Simulation summary

When trigonal Cd₃HgZn₂Te₆ (P3m1, trigonal) is calculated with DFT-LDA (remark: doubtful: it includes the strain energy of another functional's geometry), the E_f is -0.27 eV per atom.
When Ni3SeO6 (R3) (+1% biaxial strain in the (10-10) plane) is calculated with PBE+U (remark: not the ground state), the total magnetic moment per atom is 0.60 μB per atom.
We ran MACE-MPA-0 (machine-learned potential) on tetragonal NaLaBi (I4/mmm, tetragonal) and found that its volume per atom is 36.0 Å^3/atom.
When monoclinic TaNb₃P₄ (C2, monoclinic) (uniaxially strained by +0.75% along [100]) is calculated with HSE06 hybrid DFT, the calculated Eg is 0.00 eV.
When monoclinic Sn₂GeSiO₈ (C2, monoclinic) (under biaxial strain of +1.5% in the (100) plane) is calculated with SevenNet-0 (machine-learned potential), the volume per atom is 18.1 Å^3/atom.
When orthorhombic Sn₄SiGe₅ (Imm2, orthorhombic) (uniaxially strained by +3% along [010]) is calculated with r2SCAN meta-GGA, the unit-cell edge length a is 4.233 angstrom, the cell parameter along the b axis is 4.378 angstrom, the lattice parameter c is 29.88 angstrom, the mass density is 5.194 g/cm3, the average nearest-neighbour interatomic distance is 2.581 angstrom and the shortest Sn–neighbor distance in the first coordination shell is 2.603 angstrom.
Experimentally, BP (F-43m) has a volume of 11.77 Å³/atom (diffraction). We ran DFT (PBEsol) on hexagonal BP (P6̄m2, hexagonal) and found that its volume per atom is 10.2 Å^3/atom.
In experiments on SrZrO3 (Pnma) at ambient pressure, the volume is 13.79 Å³/atom (diffraction). When tetragonal SrZrO₃ (P4mm, tetragonal) (pressure: 3 GPa) is calculated with PET-OMat-S (machine-learned potential), the volume per atom is 14.3 Å^3/atom.
We ran DFT (PBEsol) on TaNbCN (P3m1) and found that its density of states N(E) averaged over approximately EF ± 0.2 eV is 0.502 states/eV per atom and its Fermi velocity averaged over the Fermi surface is 3.770 10⁵ m/s.
When rhombohedral TiCrC₂ (R3̄m, rhombohedral) (under biaxial strain of +1.6% in the (112̄0) plane, other dimensions fixed) is calculated with DFT (PBEsol), the density of states N(E) averaged over approximately EF ± 0.2 eV is 0.495 states/eV per atom, the Fermi velocity averaged over the Fermi surface is 2.760 10⁵ m/s, the strain energy per atom is 9.932 meV per atom and the direction-averaged in-plane stress σip (positive for tension) is 11.16 GPa.
When tetragonal BaTiO3 (P4mm) (+1.2% biaxial strain in the (110) plane) is calculated with DFT (PBE) (remark: doubtful), the hole effective mass mh* harmonically averaged over directions is 1.337 m0.
When Fe3Ga (Fm-3m) is measured, the ordered moment is 2.18 μB (for Fe, 298 K, site D). When D03 Fe₃Ga is calculated with DFT-LDA, the density of states N(E) averaged over approximately EF ± 0.2 eV is 0.839 states/eV per atom, the Fermi velocity averaged over the Fermi surface is 2.542 10⁵ m/s, the spin polarization near EF is -40.98 % and the largest local magnetic moment (spin contribution) is 2.400 Bohr magnetons.
We ran MACE-MPA-0 (machine-learned potential) on Ta3Si4C5Ge2 (Cm) and found that its compression modulus is 132 GPa.
When trigonal Si₂CGe (P3m1, trigonal) is calculated with DFT (PBE), the density of states N(E) averaged over approximately EF ± 0.4 eV is 0.189 states/eV per atom.
When rhombohedral YSc₂Al₂N₅ (R3m, rhombohedral) is calculated with DFT (PBEsol), the E_f is -1.62 eV per atom.
We ran optB88-vdW on cubic Ba₃SrO₄ (Pm3̄m, cubic) (uniaxially strained by +4.5% along [001], zero transverse strain) and found that its calculated Eg is 2.20 eV.
We ran MACE-MPA-0 (machine-learned potential) on Sr2HfZrO6 (I4/m) and found that its lowest Γ-point phonon frequency excluding acoustic modes (imaginary reported as negative) is -84.94 cm-1.
We ran PBE+D3(BJ) on tetragonal LiBeAs (P4/nmm, tetragonal) and found that its C33 is 110.3 GPa, its C44 is 38.18 GPa, its νH is 0.229, its longitudinal sound speed in the polycrystalline material is 5.641 km s⁻¹, its polycrystalline transverse sound velocity is 3.344 km s⁻¹ and its ΘD (elastic) is 461.1 K.
We ran vdW-DF-C09 on cubic LiMg₂Ag (Fm3̄m, cubic) and found that its volume per atom is 18.1 Å^3/atom.
When orthorhombic MnCoF₄ (Cmmm, orthorhombic) is calculated with MS2, the largest local magnetic moment (spin contribution) is 4.572 Bohr magnetons.
In the lab, MgZnO2 (alloy, P63mc) shows a band gap of 4.5 eV (film). When rhombohedral MgZnO₂ (R3̄m, rhombohedral) (uniaxially strained by +2.4% along [0001], zero transverse strain) is calculated with r2SCAN meta-GGA, the calculated minimum direct energy gap is 3.188 eV.
Experiment gives TiCl4 (P21/c) a volume of 29.62 Å³/atom (150 K, diffraction). We ran DFT-LDA on monoclinic TiCl₄ (P2/c, monoclinic) and found that its volume per atom is 22.3 Å^3/atom.
Measurements on AlF3 (R-3c) find a volume of 10.90 Å³/atom (diffraction). We ran PET-OMAD-S+D3(BJ) (machine-learned potential) on α-AlF₃ (R3̄c, rhombohedral) and found that its volume per atom is 10.8 Å^3/atom.
When tetragonal Ba₂MnCrO₆ (P4/mmm, tetragonal) is calculated with MACE-MPA-0 (machine-learned potential), the arithmetic mean of the Voigt and Reuss shear moduli is 68.87 GPa, the modulus of elasticity (Hill average) is 170.5 GPa, the C11 is 208.9 GPa, the C12 is 83.13 GPa, the C13 is 73.62 GPa and the C33 is 128.8 GPa.